Within PET-OMat-S (machine-learned potential), ordered AlP0.5Sb0.5 [#115] (uniaxially strained by +2% along [100]) is found to have an average volume per atom of 25.4 Å^3/atom.
Within SCAN, CsCl-type TaMo is found to have a density of states within about 0.4 eV of the Fermi energy of 0.636 states/eV per atom.
Rh4Al3Zn [#229] was studied in WC (remark: doubtful: it includes the strain energy of another functional's geometry), where its ΔH_mix relative to RhZn (Pm-3m) and RhAl (Pm-3m) equals -45.40 meV per atom.
Within DFT-PBEsol, Sr2AsBr [#166] is found to have a directionally averaged hole effective mass (harmonic mean) of 0.536 m0, a VRH shear modulus G of 18.68 GPa, a Hill-averaged Young's modulus of 46.51 GPa, a single-crystal elastic constant C11 of 62.26 GPa and a single-crystal elastic constant C12 of 18.74 GPa.
Within r2SCAN+rVV10, ordered Zr0.5Hf0.5C [#187] is found to have a density of states within about 0.2 eV of the Fermi energy of 0.079 states/eV per atom.
Within r2SCAN+D3(BJ), CaBe2P2 [#164] is found to have an average electron effective mass of 0.42 m0.
Within SevenNet-l3i5+D3(BJ) (machine-learned potential), HfSiC2 [P3m1] is found to have an E_f of -0.05 eV per atom.
Within PET-OMat-S (machine-learned potential), ZrTiN [#31] is found to have a VRH shear modulus G of 106.5 GPa, a Hill-averaged Young's modulus of 266.5 GPa, a ν (Hill average) of 0.251, a longitudinal sound velocity vl (polycrystalline) of 7.360 km/s, a transverse sound velocity vt of the polycrystalline aggregate of 4.246 km/s and a Debye temperature from elastic wave velocities of 577.7 K.
Within DFT-PBEsol, hexagonal close-packed Zn ((0001) in-plane biaxial strain of +2.4%, no out-of-plane cell relaxation) (remark: doubtful: the average over energy may be far from the value at the Fermi level itself, and can even change the other way) is found to have a density of states within about 0.2 eV of the Fermi energy of 0.239 states/eV per atom.
Within DFT-PBEsol, CaAl2Ge2 [#164] (remark: doubtful) is found to have a basal-plane resistivity due to electron-phonon scattering at 300 K of 44.57 μΩ-cm, a phonon contribution to the c-axis resistivity at 300 K of 89.01 μΩ-cm, an electron-phonon coupling constant λ of 0.195 and an average distance an electron travels between collisions at 300 K of 14.55 nm.
Within revPBE, TiWAlC [#187] is found to have an E_f of -0.46 eV per atom.
Within PET-MAD-S 1.6 (machine-learned potential), CdCuSi [#194] is found to have a lowest optical phonon frequency at Γ (imaginary shown as negative) of 22.74 cm^-1.
In experiments on AgAlS2 (chalcopyrite, I-42d), the band gap is 3.13 eV. Within DFT (LDA), AgAlS2 [#156] is found to have a theoretical E_gap of 1.70 eV.
NbWC [#129] was studied in DFT-PBE, where its density of states within about 0.2 eV of the Fermi energy equals 0.469 states/eV per atom.
Within WC, Na3As-type Li3P ((11-20) in-plane biaxial strain of +0.5%) is found to have a directionally averaged hole effective mass (harmonic mean) of 0.644 m0.
Experimentally, unstrained Ta2C (P-3m1) has a volume of 13.77 Å³/atom (293 K, diffraction). α-Ta2C [#164] ((0001) in-plane biaxial strain of -2.4%) was studied in PET-MAD-S 1.6 (machine-learned potential), where its average volume per atom equals 13.4 Å^3/atom.